Computed values

At the DFT-LDA level, SnH4 in C2/c (under 3 GPa pressure) (remark: doubtful: it relaxed to a cell whose proportions differ from the given one's by over 8%) shows a theoretical minimum vertical band gap of 3.624 eV. According to GGA-PBEsol, InPS3Se in P1 (+3% uniaxial strain parallel to [001]) has a theoretical minimum vertical band gap of 2.109 eV. According to r²SCAN, NbCoP in P-62m has a 300 K lattice-scattering resistivity in the basal plane of 102.6 μΩ·cm, a 300 K lattice-scattering resistivity along c of 89.83 μΩ·cm, an electron-phonon coupling constant λ of 0.454 and a mean free path of electrons at room temperature of 2.718 nm. According to HSEsol, V2WMo in Fm-3m (at 1.5 GPa) (remark: without LO-TO splitting) has a highest optical phonon frequency at Γ of 311 cm⁻¹. At the PET-OMAD-S (machine-learned potential) level, TiNiSi2 in P4/nmm shows a polycrystalline shear modulus in the Voigt-Reuss-Hill approximation of 90.61 GPa, an isotropic Young's modulus in the Voigt–Reuss–Hill (VRH) scheme of 223.2 GPa, a stiffness matrix element C11 of 237.8 GPa, a stiffness matrix element C12 of 113.0 GPa, a stiffness matrix element C13 of 87.01 GPa and a stiffness matrix element C33 of 205.8 GPa. According to r2SCAN+D3(BJ)-ATM, AlGaO2 in Imm2 has a one-third of the trace of the high-frequency dielectric tensor of 4.035 and a static refractive index n(0) averaged over directions of 2.009. According to HSE, ilmenite-type ZnSnO3 in R-3 has a theoretical minimum vertical band gap of 3.436 eV. Experimentally, ZnSnO3 (R-3) has an optical gap of 3.7 eV (at an unstated temperature, by optical absorption). At the GGA-PBEsol level, AlGeO3 in P-31m shows a heat of formation of -2.32 eV per atom. According to optPBE-vdW, NbPt5 in P2/m has an atomic volume of 16.1 Å3/atom. According to HSE, Ti5Ge in Cmmm has a heat of formation of -0.27 eV per atom. At the r²SCAN level, Ni3Ag3Sn2 in P-6m2 shows a mean density of states in a window of roughly ±0.2 eV centred on E_F of 0.583 states/eV per atom. According to r²SCAN, Ti2Ru3Ni in R-3m has a heat of formation of -0.24 eV per atom. According to r²SCAN, Ge3Si2C in P3m1 (+2.4% biaxial strain parallel to (11-20)) has a mean density of states in a window of roughly ±0.2 eV centred on E_F of 0.064 states/eV per atom, an elastic strain energy of 13.62 meV atom⁻¹ and a mean in-plane stress σ_∥ (positive = tensile) of 4.822 GPa. According to HSE, Ga2InNAs2 in Imm2 has an atomic volume of 19.9 Å3/atom. At the HSE level, rock-salt ZnO in Fm-3m (-0.5% uniaxial strain along [001]) (remark: without LO-TO splitting) shows a highest optical phonon frequency at Γ of 253 cm⁻¹. In the lab, unstrained ZnO (P63mc) shows a highest zone-centre phonon of 551.7 cm⁻¹ (single crystal, 10 K, inelastic neutron scattering). At the TASK level, Sr2PtSe in P4/mmm (remark: doubtful) shows a hole effective mass (harmonic mean over directions) of 0.580 m_0. At the HSE level, AgCuZnSiSe4 in I-4 shows a conduction-band effective mass of 0.15 m_0. According to rev-vdW-DF2, Mn2FeRu in Pmm2 (at 4 GPa) has a mean density of states in a window of roughly ±0.2 eV centred on E_F of 1.153 states/eV per atom and a mean Fermi speed of 3.261 10⁵ m/s. At the r²SCAN level, Ga2NP in P-4m2 (remark: doubtful) shows a low-frequency dielectric constant of 12.7. According to HSE, ordered Cs0.5Rb0.5CdP in P4mm ((001) in-plane biaxial strain of +1.6%, no out-of-plane cell relaxation) has a lowest zone-centre optic mode frequency (negative when imaginary) of 57.26 cm⁻¹. At the PET-MAD-S 1.6+D3(BJ) (machine-learned potential) level, Hg3BeSeTe3 in Pmm2 shows a heat of formation of -0.26 eV per atom. At the HSE06+D3(BJ) level, 1T-NbSe2 (under 2 GPa pressure) shows a mean density of states in a window of roughly ±0.2 eV centred on E_F of 0.403 states/eV per atom and a mean Fermi speed of 6.728 10⁵ m/s. At the DFT-LDA level, ordered Sr2Sb0.5As0.5 in P4/mmm shows a heat of formation of -0.90 eV per atom. At the GGA-PBEsol level, LiHfIrSn in F-43m shows a lowest zone-centre optic mode frequency (negative when imaginary) of 150.2 cm⁻¹, a one-third of the trace of the high-frequency dielectric tensor of 16.02, a static refractive index n(0) averaged over directions of 4.003 and a Δn (n_e − n_o) of 0.000. At the HISS level, Mn2InGa2 in Cmmm (remark: not the ground state; doubtful: it relaxed to a cell whose proportions differ from the given one's by over 8%) shows a mean density of states in a window of roughly ±0.2 eV centred on E_F of 0.318 states/eV per atom, a spin polarization near the Fermi level of -14.06 % and a maximum local spin moment of 4.482 Bohr magnetons. At the HSE level, CaMgS2 in P4/mmm (remark: doubtful: it includes the strain energy of another functional's geometry) shows a structural energy difference relative to the R-3m form of 53.97 meV atom⁻¹. According to r²SCAN, Pd5ZnSe in P4/mmm has a density of 10.26 g/cm^3, a mean NN distance of 2.601 angstrom, a cell parameter a of 3.955 angstrom, a unit cell dimension c of 7.000 angstrom and an average Se-site bond length (8 nearest neighbors) of 2.545 angstrom. As measured, it has a = 3.936, c = 6.913 Å (single crystal, 100 K, single-crystal synchrotron X-ray diffraction). According to HSE, Tl3SbS3 in R3m has a theoretical band gap of 2.07 eV. Experimentally, Tl3SbS3 (R3m) has a band gap of 1.8 eV. According to PET-MAD-S 1.6 (machine-learned potential), Lu4N2TeSSe in Cm has a polycrystalline shear modulus in the Voigt-Reuss-Hill approximation of 41.90 GPa, an isotropic Young's modulus in the Voigt–Reuss–Hill (VRH) scheme of 104.6 GPa, a maximum zone-centre phonon frequency ω_max of the modelled cell of 666.4 cm⁻¹, a Poisson's ratio (Voigt–Reuss–Hill average) of 0.248, a longitudinal acoustic velocity (polycrystalline average) of 3.896 km s⁻¹ and a transverse sound velocity v_t of the polycrystalline aggregate of 2.254 km s⁻¹. At the r²SCAN level, Cu2CdGeS3Se in Cm shows an atomic volume of 20.6 Å3/atom. According to LAK, MnPd2In in Fm-3m (-1.5% biaxial strain parallel to (001)) has a mean density of states in a window of roughly ±0.2 eV centred on E_F of 0.403 states/eV per atom, a mean Fermi speed of 8.604 10⁵ m/s, a spin polarization near the Fermi level of -17.87 % and a maximum local spin moment of 4.187 Bohr magnetons. In the lab, unstrained MnPd2In (Fm-3m) shows an ordered moment of 4.3 μB (powder, for Mn, neutron diffraction). At the r2SCAN-L level, HfRh2Zn in Pmmm shows an atomic volume of 15.4 Å3/atom.